Simulation summary

Compound  Space group  System  observed  Method  Remark  Result
ThMnNi₄  F4̄3m  -  -  DFT-r2SCAN  -  density 10.15 g/cm³; cohesive energy 4.96 eV/atom; states at Fermi level 0.373 per eV per atom
CrF3  Pm-3m  -  CrF3 (R-3c): formation enthalpy = -1110 kJ/mol (298 K)  DFT-PBE  -  formation energy -2.63 eV/atom
KLiSnTe₂  Pnma  -  -  r²SCAN+rVV10  -  magnetic moment 0.00 μB/atom
GaAl₂BC  P6₃/mmc  -  -  DFT-r2SCAN  -  density 3.95 g/cm³; energy above competing phases 182 meV/atom; cohesive energy 4.74 eV/atom
GdI₂Cl  C2/m  -  -  r²SCAN+rVV10  -  volume 40.8 Å³/atom
CrTi₂O₅  P1̄  -  -  r²SCAN+U  -  magnetic moment 0.00 μB/atom
LaIr₂AlSi  I4mm  -  -  DFT-PBE  -  density 10.40 g/cm³; energy above competing phases 0 meV/atom; cohesive energy 6.34 eV/atom; states at Fermi level 0.48 per eV per atom
BaCr3S3  P63/m  -  -  DFT-r2SCAN  -  density 4.51 g/cm³; cohesive energy 4.18 eV/atom; states at Fermi level 0.38 per eV per atom
NaBC2O6  C2  -  -  DFT-HSE06  -  calculated band gap 7.82 eV
Pr₆Ni₄O₁₃  Amm2  -  -  r²SCAN+U  -  density 7.03 g/cm³
LiGd₄O₂N₃  P3m1  -  -  DFT-r2SCAN  -  formation energy -2.26 eV/atom
BaF₂ (barium fluoride)  P6₃/mmc  -  -  PBE0  -  magnetic moment 0.00 μB/atom
YMnNi  C2/m  -  -  DFT-r2SCAN  -  density 6.01 g/cm³; cohesive energy 4.27 eV/atom; states at Fermi level 0.71 per eV per atom
Ni₃CuH₂  Cmmm  -  -  DFT-r2SCAN  -  calculated band gap 0.00 eV
BaZnBr₄  I4₁/amd  -  -  r²SCAN+rVV10  -  calculated band gap 4.38 eV
EuNiCuP₂  I4̄m2  -  -  DFT-r2SCAN  -  density 7.37 g/cm³; energy above competing phases 3 meV/atom; cohesive energy 4.34 eV/atom; states at Fermi level 0.41 per eV per atom
Sr2BN2Cl  Pnma  gap: G0W0, wavelength: 589, thickness: 500  -  r²SCAN+rVV10 with independent particles and G0W0's gap, where absorption reaches 1 per μm  by direct transitions alone, 0.91 eV above the indirect gap  photon energy at which absorption reaches 1 per μm 5.63 eV
InAcO3  Pnma  -  -  DFT-r2SCAN  -  volume 14.7 Å³/atom
Li4Ca3V2N6  C2/m  -  -  r²SCAN+rVV10  -  density 3.17 g/cm³; energy above competing phases 8 meV/atom; cohesive energy 4.62 eV/atom
Ba₃Ho₄O₉  R32  -  Ba3Ho4O9 (R3): volume = 16.86 Å³/atom (diffraction)  DFT-PBEsol  -  volume 16.5 Å³/atom
CsAgCl₂  Cmce  -  CsAgCl2 (Cmcm): optical gap = 4.38 eV (powder, indirect, microcrystals grown with NaCl additive (Na/Ag = 0.5), Tauc plot)  DFT-HSE06  -  calculated band gap 3.86 eV
TlFeBr₃  Immm  -  -  DFT-r2SCAN  -  volume 37.3 Å³/atom
KFeF₄ (potassium tetrafluoroferrate(III))  Pnma  -  KFeF4 (Pmn21): volume = 15.11 Å³/atom (diffraction)  r²SCAN+U+rVV10  -  volume 14.7 Å³/atom
CdMnV₂O₆  C2/m  -  -  r²SCAN+U  -  largest atomic moment 4.02 μB; magnetisation 0.53 T; lead of parallel spins over the best other order 3 meV per magnetic atom